Computed values

Calculations on ScAl₃O₆ (R3) with PBE0 yield a computed band gap of 7.84 eV. With PBE, we obtain for Mn2FeO3 (P2/m) (-0.75% biaxial strain in the (001) plane) a density of states within about 0.4 eV of the Fermi level of 0.678 states/eV per atom, a spin polarisation near the Fermi level of -21.87 %, a largest spin moment on one atom of 4.373 μB, an energy relative to the unstrained cell of 0.963 meV/atom and a mean in-plane stress, positive in tension of -1.544 GPa. Calculations on ordered Mg₀.₅Zn₀.₅O (P3m1) (-1% [0001] uniaxial strain) with PET-OMAD-S+D3(BJ) (machine-learned potential) yield a volume of 11.6 Å³/atom. Calculations on Ag₂MnO₂F (P3̄m1) with PBE+U yield a lattice constant a of 3.105 Å and a lattice constant c of 18.54 Å. Calculations on RuPtPdNi (Pmmm) (in the FePtPdNi lattice) with optB86b-vdW yield a net moment of 0.00 μB/atom. Calculations on Sr3Zr2SnO9 (P4/mmm) with r2SCAN yield a density of 5.588 g/cm³, a mean distance to the nearest neighbour of 2.221 Å, a lattice constant a of 4.131 Å, a lattice constant c of 12.33 Å and a mean distance from the Zr site to its 6 nearest neighbours of 2.069 Å. Calculations on O'3-NaNiO2 (C2/m) (-3.6% biaxial strain in the (001) plane) with r2SCAN yield a volume of 9.3 Å³/atom. In experiments on unstrained NaNiO2 (C2/m), the volume is 9.98 Å³/atom (diffraction). With LDA, we obtain for TiTaAl₄ (Amm2) a density of states within about 0.2 eV of the Fermi level of 0.589 states/eV per atom. With mBJ, we obtain for MgSnZn₂O₄ (P4̄2m) (+1.6% [001] uniaxial strain) a mean electron mass of 0.59 m_e. With PET-OMAD-S (machine-learned potential), we obtain for Ba₂BiTaO₆ (Pmm2) (biaxial ε∥ = +3%, (001) plane) an energy relative to the unstrained cell of 5.419 meV/atom and a mean in-plane stress, positive in tension of 1.461 GPa. With LDA, we obtain for Bi₂SbS₃ (P3̄m1) (at 1 GPa) (remark: doubtful) a density of states at the Fermi level of 0.510 states/eV per atom. Calculations on W₂TeO₉ (Cmmm) (-1.2% [100] uniaxial strain) with PBE yield a lattice constant a of 7.344 Å, a lattice constant b of 12.81 Å, a lattice constant c of 3.827 Å, a density of 5.896 g/cm³, a mean distance to the nearest neighbour of 1.908 Å and a shortest distance from Te to its first shell of neighbours of 1.914 Å. Calculations on TlAlAs₂ (P4/mmm) (at 3 GPa) with revPBE yield a volume of 22.4 Å³/atom. Calculations on ordered Ge₀.₂₅Si₀.₇₅O₂ (Immm) (+6.75% [010]/[100] shear strain) with PBEsol yield a mean distance to the nearest neighbour of 1.771 Å, a shortest distance from Si to its first shell of neighbours of 1.716 Å and a longest distance from Si to its first shell of neighbours of 1.866 Å. With PBE+D3(BJ), we obtain for ordered W₀.₅Mo₀.₅SSe (P3m1) a volume of 18.5 Å³/atom. With PBE, we obtain for ordered AlTa₀.₅Nb₀.₅O₄ (Cm) (biaxial ε∥ = -2.4%, (010) plane) a lattice constant a of 11.97 Å, a lattice constant b of 3.865 Å, a lattice constant c of 6.369 Å, a density of 5.393 g/cm³, a mean distance to the nearest neighbour of 1.852 Å and a shortest distance from O to its first shell of neighbours of 1.774 Å. With PBE, we obtain for γ-silver iodide a mean electronic relative permittivity of 5.087. Measurements on it find an electronic permittivity of 4.9 (zincblende). With HSEsol, we obtain for VNbO4 (Pc) a largest spin moment on one atom of 1.802 μB. Calculations on SbGaN₂ (P3m1) with PBEsol yield a density of 5.769 g/cm³, a mean distance to the nearest neighbour of 2.019 Å, a lattice constant a of 3.232 Å, a lattice constant c of 6.986 Å and a mean distance from the Sb site to its 4 nearest neighbours of 2.424 Å. Calculations on Mn2FePd9 (P4/mmm) with LDA yield a largest spin moment on one atom of 3.728 μB. With r²SCAN+D3(BJ), we obtain for cassiterite (tin dioxide) (biaxial ε∥ = +2.4%, (110) plane) an energy relative to the unstrained cell of 22.43 meV/atom and a mean in-plane stress, positive in tension of 11.84 GPa. Calculations on MnNiBi2 (P-3m1) with SevenNet-l3i5 (machine-learned potential) yield a shear modulus (Hill average) of 27.31 GPa, a Young's modulus (Hill average) of 73.12 GPa, an elastic constant C11 of 96.32 GPa, an elastic constant C12 of 55.57 GPa, an elastic constant C13 of 64.74 GPa and an elastic constant C33 of 128.8 GPa. Calculations on WC-type molybdenum phosphide with optB88-vdW yield a density of states within about 0.2 eV of the Fermi level of 0.413 states/eV per atom and a mean Fermi velocity of 5.897 10⁵ m/s. With PBE+U, we obtain for TmAg2In (Fm-3m) a net moment of 0.35 μB/atom.